DFT-r2SCAN run on In3Al2P5 in C2/m, -2.4% biaxial strain in the (001) plane finished: volume = 18.3 Å³ per atom
rVV10 run on TiWAl₁₀ in P312 (remark: doubtful) finished: net moment = 0.02 μB per atom
SevenNet-l3i5 (machine-learned potential) run on CrBiSe₂ in R3̄m finished: volume = 24.7 Å³ per atom
vdW-DF2 run on Fe₃Co₃Pt₄ in P3m1 (remark: doubtful: it includes the strain energy of another functional's geometry) finished: energy of formation = 0.10 eV per atom
HISS run on Au₈Zn₂Al in C2/m finished: calculated band gap = 0.00 eV
TASK run on CTl₄Cl₆O in R3m finished: calculated smallest direct gap = 1.566 eV
sX-LDA run on BiNiO₃ in R3c finished: calculated band gap = 0.00 eV [experiment: BiNiO3 (triclinic distorted perovskite, P-1): band gap = 1.1 eV (powder, soft X-ray emission and absorption)]
LAK run on Ti5Mo3 in P4/mmm, -1.5% uniaxial strain along [001] finished: density of states within about 0.2 eV of the Fermi level = 1.462 states/eV per atom
GLLB-SC run on γ-TeO₂ in P2₁2₁2₁ finished: mean electron mass = 0.80 electron masses
DFT-HSE06 run on FeCo₂Ru₅ in Cmmm, using the FeCo₂Ni₅ cell parameters finished: calculated band gap = 0.00 eV
PET-OMat-S (machine-learned potential) run on ZrMo₅ in Cmmm finished: volume = 16.6 Å³ per atom
MGGAC run on ReMoPBi₃ in Cm finished: density of states within about 0.2 eV of the Fermi level = 0.615 states/eV per atom
BEEF-vdW run on Cs₂PdO₂ in Immm finished: bulk modulus = 44 GPa
evGW0@r2SCAN run on LaSH in P6̄m2 finished: calculated smallest direct gap = 4.301 eV
DFT (LDA) run on In₂TeSe in P6̄m2, P6̄m2 ordered phase, 0% dissimilar pairs (remark: doubtful: the gap is so narrow that the bands may be crossed or inverted) finished: calculated band gap = 0.09 eV
MACE-MPA-0 (machine-learned potential) run on Ta₂TiO₆ in Cm finished: energy of formation = -2.95 eV per atom